At the PET-OMat-S (machine-learned potential) level, Ag2HfMgSe4 (I-4) shows a compression modulus of 45 GPa.
At the RPA@r2SCAN level, Co4ZnGaN2 (P-6m2) shows a ΔHf of 0.1 eV atom⁻¹.
At the LDA+SOC level, AgAl5Ti4 (P4/mmm) (+0.8% axial strain in the [001] direction) shows a mean density of states in a window of roughly ±0.2 eV centred on EF of 0.767 states/eV per atom.
At the PBEsol level, As3Ga4In3Sb4 (R3m) ((0001) biaxial strain, ε = +1.2%) shows a cell volume per atom of 29 A^3/atom.
According to r²SCAN, GeO2 (germanium dioxide) (Pbca) has an average electron effective mass of 0.26 m0.
According to r2SCAN+D3(BJ), Mo2Re2SSe7 (Cm) (+1.6% uniaxial strain along [001]) has a cell volume per atom of 20 A^3/atom.
According to r²SCAN, ZnHfO3 (Pnma) has a ΔHf of -2.9 eV atom⁻¹.
According to r²SCAN, InSc2Se (R3m) (in the unit cell of Sc2InS) has a mean density of states in a window of roughly ±0.2 eV centred on EF of 0.577 states/eV per atom and a ⟨vF⟩ of 3.684 10⁵ m/s.
According to LAK, MgPb4Se4Te (R3m) has a hole effective mass (harmonic mean over directions) of 0.173 m0.
According to PBEsol, CdNb2O6 (cadmium metaniobate) (C2/m) has a cell volume per atom of 13 A^3/atom.
At the PBEsol level, AuGaZr (P-6m2) shows a compression modulus of 141 GPa.
According to MACE-MPA-0 (machine-learned potential), Cd3O8P2 (P-1) (remark: without LO-TO splitting) has a highest Γ-point phonon frequency of 998 cm^-1.
According to BLYP, CsIO3 (cesium iodate) (R3m) ((0001) biaxial strain, ε = -0.8%) has a hole effective mass (harmonic mean over directions) of 1.100 m0, a strain energy Es of 0.375 meV/atom and a mean in-plane stress σ∥ (positive = tensile) of -0.333 GPa.
According to PBEsol, Sr3Ni2O5 (Immm) has a cell volume per atom of 13 A^3/atom.
At the PBEsol level, L12 AlPt3 (+1.6% biaxial (110) strain at constant perpendicular cell length) shows a mean density of states in a window of roughly ±0.2 eV centred on EF of 0.692 states/eV per atom, a ⟨vF⟩ of 3.770 10⁵ m/s, a strain energy Es of 12.98 meV/atom and a mean in-plane stress σ∥ (positive = tensile) of 8.507 GPa.
According to PBEsol, CoTaW6 (P4/mmm) (remark: without LO-TO splitting) has a highest Γ-point phonon frequency of 220 cm^-1.
According to r²SCAN, BaSrTi2O6 (BST50) (Imm2) has a ΔHf of -3.5 eV atom⁻¹.
According to r²SCAN, Y2Pd5Si2 (P4/mmm) has a C33 of 212.0 GPa, a C44 of 75.83 GPa, a Poisson's ratio (Hill) of 0.314, a longitudinal sound velocity vl (polycrystalline) of 5.142 km s⁻¹, a S-wave velocity of the polycrystalline material of 2.676 km s⁻¹ and a Debye temperature from elastic wave velocities of 346.4 K.
At the TPSS level, HfTiSiGe (P21/m) shows a mean density of states in a window of roughly ±0.2 eV centred on EF of 0.389 states/eV per atom.
According to MGGAC, Hg2S4SeZn3 (I-4m2) has a hole effective mass (harmonic mean over directions) of 0.360 m0.
At the AFQMC level, BaSiH6 (Fm-3m) shows a cohesive energy of 2.707 eV atom⁻¹.
At the r²SCAN level, CaH4Ti (R-3m) (in the unit cell of SrTiH4) shows a C33 of 120.0 GPa, a C44 of 50.30 GPa, a Poisson's ratio (Hill) of 0.156, a longitudinal sound velocity vl (polycrystalline) of 6.697 km s⁻¹, a S-wave velocity of the polycrystalline material of 4.276 km s⁻¹ and a Debye temperature from elastic wave velocities of 635.1 K.
At the r²SCAN level, FeB4 (Pnnm) (+1.5% biaxial strain in the (001) plane) shows a cell volume per atom of 7 A^3/atom. Measurements on unstrained FeB4 (Pnnm) find a volume of 7.28 Å³/atom (diffraction).
According to r²SCAN, CuNbSe3 (R-3) has a ρ_calc of 6.292 g/cm³, a mean nearest-neighbour (NN) spacing of 2.510 Å, a unit-cell edge length a of 6.382 Å, a lattice parameter c of 17.66 Å and an average distance from the Se site to its 3 nearest neighbors of 2.563 Å.
According to PET-OMat-S (machine-learned potential), AsBi2Hf6 (P-62m) (in the unit cell of Hf6Sb2As) has a modulus of rigidity (Hill average) of 37.41 GPa, an E_Hill of 102.4 GPa, a C11 of 175.7 GPa, a C12 of 109.9 GPa, a C13 of 117.5 GPa and a C33 of 135.6 GPa.
According to PBEsol, KNaO6Ta2 (Amm2) ((100) biaxial strain, ε = +3%) (remark: without LO-TO splitting) has a highest Γ-point phonon frequency of 887 cm^-1.
At the HSE06 level, Co4Ir2MoTa (Amm2) (remark: doubtful: the cell isn't fully relaxed) shows a calculated Eg of 0.0 eV.
According to HSE06, CuV2O6 (copper metavanadate) (P-1) (+1% axial strain in the [001] direction) has a total magnetic moment per atom of 0.1 μB per atom.
At the PBEsol+SOC level, GaNiPdRh (F-43m) shows a mean density of states in a window of roughly ±0.2 eV centred on EF of 1.144 states/eV per atom, a largest local spin magnetic moment μ_spin of 0.525 Bohr magnetons and a magnitude of the largest atomic orbital magnetic moment of 0.072 Bohr magnetons.
According to MACE-MPA-0 (machine-learned potential), Sr2Mg2AgAu3Zn2 (C2) has a cell volume per atom of 23 A^3/atom.
At the SevenNet-0 (machine-learned potential) level, AuH3K4 (Fmmm) shows a cell volume per atom of 27 A^3/atom.
At the PBEsol level, Gd2InPd6 (P-3m1) (+1.5% axial strain along [0001] at fixed cross-section) shows a DOS spin polarization near EF of -4.21 %, a largest local spin magnetic moment μ_spin of 6.973 Bohr magnetons, a strain energy Es of 1.874 meV/atom and a tension-positive uniaxial stress of 2.042 GPa.